crystal & symmetry & system & method & remark & result & expt. \\
\hline
hafnium zirconium titanium oxide Hf₂ZrTiO₈ & C2/m & +1.5% biaxial strain in (001), no Poisson relaxation & GW (G₀W₀@HSE06) & - & calculated smallest direct gap 4.548 eV & - \\
C₁₂H₁₄N₂O₂Se₄ & P2₁/c & using the C₁₂H₁₄N₂O₂S₄ cell parameters & HSE06+D3 & - & calculated smallest direct gap 1.732 eV & - \\
Na₂PtC₆N₆ & P3̄1m & - & r2SCANh & - & calculated smallest direct gap 6.902 eV & - \\
ruthenium(VIII) oxide & C2/c & -1% (100) biaxial strain & GW (G₀W₀@r2SCAN) & - & calculated smallest direct gap 4.847 eV & - \\
Mg₃Hg₂STe₄ & R3m & +1% [11̄00] uniaxial strain & SOGGA11-X & - & calculated smallest direct gap 2.892 eV & - \\
NaClF & I4/mmm & -1.6% biaxial strain in the (110) plane & SCAN & doubtful: the cell may not be fully relaxed & calculated smallest direct gap 2.697 eV & - \\
silver tetrathiophosphate & I4̄2m & -2% (001) biaxial strain & evGW@r2SCAN & - & calculated smallest direct gap 2.746 eV & unstrained Ag3PS4 (Pmn21): band gap = 2.43 eV (powder, diffuse reflectance) \\
chalcopyrite lithium selenogallate & - & - & HSE06 hybrid DFT & - & calculated smallest direct gap 3.188 eV; hole mass (harmonic mean over directions) 0.475 m_e & band gap = 3.4 eV (powder, optical band gap) \\
selenium monosulfide & C2 & - & sX-LDA & - & calculated smallest direct gap 2.102 eV & - \\
SbO₂IF₈ & P2₁/c & at 6 GPa & r2SCAN+D3(BJ) & - & calculated smallest direct gap 3.402 eV & - \\
C5H6N2O5 & P-1 & at 2 GPa & evGW0@r2SCAN & - & calculated smallest direct gap 5.354 eV & - \\
Hg₃Zn₅S₅Se₃ & P3m1 & -1% (0001) biaxial strain & HSE06 hybrid DFT & - & calculated smallest direct gap 0.633 eV & - \\
hexagonal lanthanum oxysulfide & - & -2% [11̄00] uniaxial strain & r2SCAN meta-GGA & - & calculated smallest direct gap 3.506 eV & - \\
B₄PAsSb₂ & Pmm2 & - & r2SCAN meta-GGA & - & calculated smallest direct gap 0.398 eV & - \\
Ba₂HfOS₃ & Immm & +1% (001) biaxial strain & HSE06 hybrid DFT & - & calculated smallest direct gap 2.663 eV; energy relative to the unstrained cell 2.712 meV/atom; mean in-plane stress, positive in tension 1.913 GPa & - \\
C₃₂H₃₀O₈S₂ & P1̄ & at 1.5 GPa & HSE06+D3(BJ) & doubtful: the cell isn't fully relaxed & calculated smallest direct gap 1.251 eV; hole mass (harmonic mean over directions) 5.537 m_e & - \\
Y4C3 & I-43d & at 1.5 GPa & GLLB-SC & - & calculated smallest direct gap 1.381 eV & - \\
lanthanum bismuth aluminum oxide LaBiAl₂O₆ & P3̄m1 & using the LaYAl₂O₆ cell parameters & WC & - & calculated smallest direct gap 2.585 eV & - \\
carbon oxysulfide & R3m & at 1 GPa & GW (G₀W₀@r2SCAN) & - & calculated smallest direct gap 8.640 eV & - \\
beta-NaFeO2-type zinc germanium nitride & - & +0.75% [100] uniaxial strain & HSE06 hybrid DFT & - & calculated smallest direct gap 3.260 eV & unstrained ZnGeN2 (Pna21): band gap = 3.4 eV (photoluminescence) \\
InAlS₂Se & Cmc2₁ & +3% biaxial strain in (010), no Poisson relaxation & DD-r2SCANH & - & calculated smallest direct gap 2.924 eV & - \\
wurtzite InN & P63mc & +1.5% shear strain between [11-20] and [1-100] & PBE0 & - & calculated smallest direct gap 1.341 eV; energy relative to the unstrained cell 0.687 meV/atom; shear stress 0.931 GPa & unstrained InN (P63mc): band gap = 0.7 eV (approximate) \\
NaBa₂O₆At & Fm3̄m & -3.6% [001] uniaxial strain & HSE06 hybrid DFT & - & calculated smallest direct gap 2.928 eV; energy relative to the unstrained cell 9.181 meV/atom; uniaxial stress, positive in tension -5.482 GPa & - \\
Pb2SeS & P4/mmm & +3% shear strain between [001] and [110] & CAM-B3LYP & - & calculated smallest direct gap 3.067 eV; energy relative to the unstrained cell 1.799 meV/atom; shear stress 0.667 GPa & unstrained PbS0.5Se0.5 (alloy, Fm-3m): band gap = 0.33 eV (300 K) \\